Formula; Space group; System; Theory; Remark; Result; observed
Al₂VTaSc₂As₂; Pm, no. 6; under 1.5 GPa; GGA-PBEsol; -; density of states N(E) averaged over approximately EF ± 0.2 eV 0.355 states/eV per atom; -
NbYO₄; P2₁, no. 4; -; rev-vdW-DF2; -; electron effective mass m* 1.66 m₀; -
Ruddlesden–Popper Sn₂Ba₃O₇; -; -; MACE-MPA-0+D3(BJ) (machine-learned potential); without LO-TO splitting; ω_max(Γ) 599 cm^-1; -
zinc-blende ScN; F4̄3m, no. 216; -; GGA-PBEsol; -; "relative permittivity εr (electronic contribution, averaged over directions) 6.751; directionally averaged long-wavelength refractive index 2.598; birefringence n∥ − n⊥ relative to the optic axis 0.000"; ScN (Fm-3m): electronic permittivity 8.3 (film, spectroscopic ellipsometry), refractive index 2.46
GaAlBN3; P3m1; at 10 GPa; GGA-PBEsol; -; "cell length a 2.918 Å; lattice constant c 7.227 Å; ρ 4.659 g/cm3; mean nearest-neighbour (NN) spacing 1.712 Å; shortest N nearest-neighbour distance 1.502 Å; d_max from N to its first coordination shell 1.908 Å"; -
OICl; R3̄, no. 148; -; PBE0@PBE; -; calculated direct band gap 3.193 eV; -
GaIn₂P₂Sb; P3m1, no. 156; [0001], [112̄0] shear strain component = +3%; GGA-PBE; -; calculated band gap 0.0 eV; -
SnMgNa₂; P6₃/mmc, no. 194; -; GGA-PBEsol; -; "cell length a 5.020 Å; lattice constant c 9.959 Å; ρ 2.888 g/cm3; mean nearest-neighbour (NN) spacing 3.090 Å; shortest Mg nearest-neighbour distance 2.898 Å; d_max from Mg to its first coordination shell 2.898 Å"; a = 5.049, c = 10.095 Å (single crystal, single-crystal X-ray diffraction)
galena (PbS); -; +1.2% strain applied along the [001] axis; revPBE; doubtful: the differences between the cells may be largely numerical noise or rounding; lowest optical-branch frequency at the BZ center (negative for an imaginary mode) -35.47 cm^-1; -
Ta2WCN2; Amm2; -; GGA-PBE; -; mean atomic volume 12 A^3/atom; -
zinc-blende CdTe; F-43m; -1.5% biaxial strain in the (001) plane; r2SCAN meta-GGA; -; "ρ 5.712 g/cm3; mean nearest-neighbour (NN) spacing 2.831 Å; shortest Te nearest-neighbour distance 2.831 Å; d_max from Te to its first coordination shell 2.831 Å; strain perpendicular to the (001) plane 1.979 %"; unstrained CdTe (F-43m): density 5.86 g/cm³ (300 K)
CuGe₂SnO₅; P3m1, no. 156; +1% (0001) biaxial strain; rev-vdW-DF2; -; strain perpendicular to the (0001) plane -1.376 %; -
ordered NbAs₀.₅P₀.₅; Imm2, no. 44; +2% (100) biaxial strain; PBE+SOC; doubtful: the k-mesh, or the interpolation on it, may be too coarse; mean Fermi velocity ⟨vF⟩ 3.380 10⁵ m/s; -
SnPbSSe; Pm, no. 6; -3% (001) biaxial strain, out-of-plane dimension fixed; DFT-LDA; doubtful: the gap is so narrow that the bands may be inverted; electron effective mass m* 0.21 m₀; -
Ga3AlO6; Cm; -1.5% biaxial strain in the (001) plane; HSE06@PBE; -; calculated band gap 4.6 eV; Al0.5Ga1.5O3 (alloy, monoclinic beta, C2/m): band gap 5.15 eV (film, XPS energy loss onset)
ordered CdTe₀.₇₅Se₀.₂₅; P4̄3m, no. 215; +3% (111) biaxial strain; PBE+D3(BJ); -; "ΔE vs. the undeformed cell 12.02 meV per atom; mean biaxial stress (tension positive) 1.898 GPa"; -